HgAu2Se2 (P2_1/m) | r²SCAN+rVV10 | atomic volume 26.1 Å³/atom
LaRu3B2 (P6/mmm) | r2SCAN | atomic volume 13.6 Å³/atom [lab value: volume 13.63 Å³/atom (diffraction)]
P8O17 (P1) | r²SCAN+D4 | atomic volume 14.4 Å³/atom
Th3InN (Pm-3m) | r2SCAN | atomic volume 25.1 Å³/atom
EuAgP (P6_3/mmc) | PBE | atomic volume 22.3 Å³/atom [lab value: volume 22.46 Å³/atom (diffraction)]
LiLuPb (P6_3mc) | r2SCAN | atomic volume 22.5 Å³/atom
NaFeGeO4 (Pc) | r²SCAN+U | atomic volume 15.1 Å³/atom
Co4Be (P-3m1) | r2SCAN | atomic volume 10.2 Å³/atom
GaSi6P (I-4) | r²SCAN+rVV10 | atomic volume 20.0 Å³/atom
Cs2Pd3Tl3Pb2 (R-3m) | r2SCAN | atomic volume 31.1 Å³/atom
Mg2AlCr3Te8 (P-4m2) | r2SCAN | atomic volume 26.8 Å³/atom
LiSn2P2 (R-3m) | r2SCAN | atomic volume 22.1 Å³/atom